Computed values

HSE06+D3 predicts that As4O6 (R3c) has an energy of formation of -1.14 eV/atom. In the lab, As4O6 (monoclinic, P21/c) shows a formation enthalpy of -313 kcal/mol, or -1.36 eV/atom (298 K).
r²SCAN predicts that CaLuAgTe3 (R3m, #160) has an energy of formation of -1.28 eV/atom.
r²SCAN gives Li7BaCa (R-3m, #166) an energy of formation of 0.00 eV/atom.
HSE06 gives Na2MgSe2 (C2/m, #12) an energy of formation of -1.29 eV/atom.
r²SCAN+U predicts that Na2V3O5 (Cm, #8) has an energy of formation of -2.26 eV/atom.
r²SCAN predicts that MgAl2ZrN4 (R3m, #160) has an energy of formation of -1.57 eV/atom.
r²SCAN+D4 gives LaAu3S3 (P6_322, #182) (NSP calculation) an energy of formation of -0.79 eV/atom.
r²SCAN+rVV10 predicts that Sr3AlSb3 (Pnma, #62) has an energy of formation of -1.06 eV/atom.
r²SCAN gives AgFe3O6 (R3, #146) an energy of formation of -1.21 eV/atom.
r²SCAN+U gives Cs5Co2F12 (P2/m, #10) an energy of formation of -2.62 eV/atom.
HSEsol gives KHgSb (P6_3/mmc, #194) an energy of formation of -0.43 eV/atom.
r²SCAN predicts that MAX-phase Ti2GeC has an energy of formation of -0.89 eV/atom.
r²SCAN gives TaMoBe4 (F-43m, #216) an energy of formation of -0.30 eV/atom.
r²SCAN gives GaGe2 (Imm2, #44) an energy of formation of 0.10 eV/atom.
PBE gives CsTaN2 (I-42d) an energy of formation of -0.91 eV/atom.
r²SCAN+D4 gives As3SeS5I (P-1, #2) an energy of formation of -0.04 eV/atom.
r²SCAN+rVV10 gives Rb2TlInBr6 (Fm-3m) an energy of formation of -1.37 eV/atom.
HSE06 gives Cu2WO4 (Fmm2) an energy of formation of -1.40 eV/atom.
r²SCAN predicts that Mn2Ir (Pnma) has an energy of formation of -0.36 eV/atom.
PBE gives RbGaS2 (C2/c) an energy of formation of -1.04 eV/atom.
r²SCAN+D4 gives SiHIF2 (P-1) an energy of formation of -1.78 eV/atom.
r²SCAN+rVV10 gives CsGaS2-mC16 (C2/c, #15) an energy of formation of -1.26 eV/atom.
HSE06+D3 predicts that bismuth telluroiodide (BiTeI) (P3m1, #156) has an energy of formation of -0.37 eV/atom. In experiments on it, the formation enthalpy is -82.58 kJ/mol (298 K, EMF data of Aliev and Babanly 2008).
r²SCAN gives CuCr3O8 (C2/m, #12) an energy of formation of -1.79 eV/atom.